{"compound": "Sr2Ru2Rh3B4", "space_group": "Fmmm", "method": "linear response in r2SCAN", "r2SCAN electron-phonon coupling strength": 0.55}
{"compound": "A15 Nb3Sn", "space_group": "Pm-3n", "method": "linear response in r2SCAN", "r2SCAN electron-phonon coupling strength": 1.87, "measured": "electron–phonon coupling constant = 1.6 (inversion of superconducting tunnelling spectra)"}
{"compound": "NaSrPtH6", "space_group": "F-43m", "method": "linear response in r2SCAN", "r2SCAN electron-phonon coupling strength": 0.38}
{"compound": "LiSr2RhH6", "space_group": "Fm-3m", "method": "linear response in r2SCAN", "r2SCAN electron-phonon coupling strength": 0.46}
{"compound": "Ba4NiPtAu2", "space_group": "Pmm2", "method": "linear response in r2SCAN", "r2SCAN electron-phonon coupling strength": 0.36}
{"compound": "SrNiSb", "space_group": "P-6m2", "method": "linear response in r2SCAN", "r2SCAN electron-phonon coupling strength": 0.30}
{"compound": "PtHgCd", "space_group": "Pmmm", "method": "linear response in r2SCAN", "r2SCAN electron-phonon coupling strength": 0.33}
{"compound": "CaTaN2", "space_group": "R-3m", "method": "linear response in r2SCAN", "r2SCAN electron-phonon coupling strength": 1.24}
{"compound": "ReZn", "space_group": "P-6m2", "method": "linear response in r2SCAN", "r2SCAN electron-phonon coupling strength": 0.77}
{"compound": "rocksalt HfN", "method": "linear response in r2SCAN", "r2SCAN electron-phonon coupling strength": 0.96}
{"compound": "Ac3Ir", "space_group": "P-3m1", "method": "linear response in r2SCAN", "r2SCAN electron-phonon coupling strength": 0.77}
{"compound": "Li3MgSn4", "space_group": "P4/mmm", "method": "linear response in r2SCAN", "r2SCAN electron-phonon coupling strength": 0.54}